[DFT (PBE)] monoclinic VTiNbO6 (vanadium titanium niobium oxide) (space group Cm, #8), +3% biaxial strain parallel to (001): maximum local spin moment = 1.676 Bohr magnetons, strain energy = 18.05 meV atom⁻¹, mean in-plane stress σ_∥ (positive = tensile) = 8.386 GPa
[PBE+U] HgNi2As2O8 (space group Fddd): maximum local spin moment = 1.790 Bohr magnetons
[PBE+U] monoclinic Ca2Ti4V2O13 (calcium titanium vanadium oxide) (space group C2/m, #12): maximum local spin moment = 1.870 Bohr magnetons
[r2SCAN meta-GGA] monoclinic SrMn3V4O12 (strontium manganese vanadium oxide) (space group C2/m, #12): maximum local spin moment = 4.370 Bohr magnetons
[rev-vdW-DF2] tetragonal CdPb3Cu2O6 (cadmium lead copper oxide) (space group P4mm, #99), cell parameters taken from CdSn3Cu2O6 (remark: doubtful): maximum local spin moment = 0.110 Bohr magnetons
[r2SCAN meta-GGA] cubic PbNi3Ti4O12 (lead nickel titanium oxide) (space group Im-3, #204): maximum local spin moment = 1.660 Bohr magnetons
[r2SCAN meta-GGA] spinel cadmium chromium selenide, -2% uniaxial strain parallel to [111]: maximum local spin moment = 3.173 Bohr magnetons
[HSE06@PBE] triclinic Ba2LaRuO6 (barium lanthanum ruthenium oxide) (space group P-1, #2): maximum local spin moment = 1.990 Bohr magnetons; vs observed: ordered moment 1.96 μB (powder, for Ru, neutron diffraction)